formula  space group  system  theory  remark  result  experiment
SrLaFeO₄  Cmcm  -  PW91  doubtful  largest single-site spin moment (m_max) 3.115 μB  SrLaFeO4 (K2NiF4 type, I4/mmm): ordered moment = 4.96 μB (single crystal, for Fe)
InFeO₃  R-3  -  revTPSS  -  largest single-site spin moment (m_max) 3.953 μB  -
Li4Cr3CoO8  P2  -  r²SCAN  -  largest single-site spin moment (m_max) 2.840 μB  -
spinel CdCr₂Se₄  Fd-3m  -  r²SCAN  -  largest single-site spin moment (m_max) 3.174 μB  -
α-NaMnO₂  -  -  PBE  not the ground state  largest single-site spin moment (m_max) 3.613 μB  ordered moment = 2.92 μB (for Mn)
LiFeWO4  P4322  -  PBE+U  -  largest single-site spin moment (m_max) 3.700 μB  -
cubic perovskite RbMnF3  Pm-3m  +1% uniaxial strain along [110]  LDA  -  largest single-site spin moment (m_max) 4.004 μB; E(ε) − E(0) 0.326 meV/atom; uniaxial stress σ (positive in tension) 0.852 GPa  -
CdMnSe₂  Cm  +0.75% uniaxial deformation along [001]  LDA  -  largest single-site spin moment (m_max) 3.978 μB  -
KCrAs₂S₇  C2  -  PBE  -  largest single-site spin moment (m_max) 2.544 μB  -
HfVO4  P-4m2  -  vdW-DF-cx  -  largest single-site spin moment (m_max) 1.018 μB  -
HfVSe4  P2/m  -1.5% biaxial strain in the (100) plane  PBE+D3(BJ)  -  largest single-site spin moment (m_max) 1.179 μB; E(ε) − E(0) 4.106 meV/atom; mean in-plane normal stress in the tension-positive convention -1.961 GPa  -
CsCoCrF₆  C2/m  -  PBE+U  -  largest single-site spin moment (m_max) 2.930 μB  -